PBEsol run on Na3Sb (space group Pmm2), +0.8% axial strain in the [010] direction finished: strain energy per atom = 0.160 meV/atom, uniaxial stress σ (positive in tension) = 0.296 GPa
WC run on Na3Cl2Br (space group Immm) finished: frequency of the lowest Γ-point optical mode (negative values denote imaginary frequencies) = 83.46 cm^-1
PBEsol run on FeCoNi2 (space group Fm-3m) finished: net magnetization = 1.41 Bohr magnetons per atom
rSCAN run on VTa2NbO8 (space group Cmmm), -2% biaxial strain parallel to (010) finished: calculated band gap = 0.00 eV
PBEsol run on Tl3AsS3 (space group R3m), +2% biaxial strain parallel to (11-20), zero out-of-plane strain finished: mean distance to the closest neighbouring atom = 2.585 Å, distance from arsenic to the closest atom in its first coordination shell = 2.272 Å, maximum first-shell As–neighbour separation r_max = 2.276 Å
rVV10 run on α-GeSe (space group Pnma), -1% biaxial strain in the (100) plane finished: calculated E_g^dir = 0.885 eV; vs experimental value: unstrained GeSe (Pnma): smallest direct gap = 1.15 eV (single crystal, room-temperature absorption)
PBEsol run on LaCu2Si2 (space group I4/mmm) finished: average volume per atom = 16.6 Å3/atom
PET-MAD-S 1.6 (machine-learned potential) run on Ga2BN3 (space group R3) finished: average volume per atom = 9.3 Å3/atom
PBE+D2 run on Sr2H2ClBr (space group P4mm), at 12 GPa finished: relative permittivity ε_r (electronic contribution, averaged over directions) = 4.232, n_∞ (orientational average) = 2.057, optical anisotropy Δn (n_e − n_o) = 0.015
r2SCAN run on Sr2NF (space group R-3m) finished: calculated band gap = 1.94 eV
PBEsol run on OsSbSe (space group P21/c), +2.4% biaxial strain parallel to (001), zero out-of-plane strain (remark: doubtful) finished: m_h* (harmonic average over directions) = 0.846 m₀
r2SCAN run on PbCl2, two-dimensional crystal finished: formation energy = -1.32 eV per atom
RPBE run on In3AlSb4 (space group P3m1) finished: calculated band gap = 0.00 eV
PBE run on ilmenite-type ZnSnO3 (space group R-3) finished: calculated E_g^dir = 1.363 eV; vs experimental value: optical gap = 3.7 eV (at an unstated temperature, by optical absorption)
LDA run on ZrSi5N8 (space group I-4), +1.5% biaxial strain parallel to (001) finished: out-of-plane strain ε_⊥ for the (001) orientation = -2.297 %
MEAM (force field) run on LiMg (space group P-6m2) finished: frequency of the lowest Γ-point optical mode (negative values denote imaginary frequencies) = 100.8 cm^-1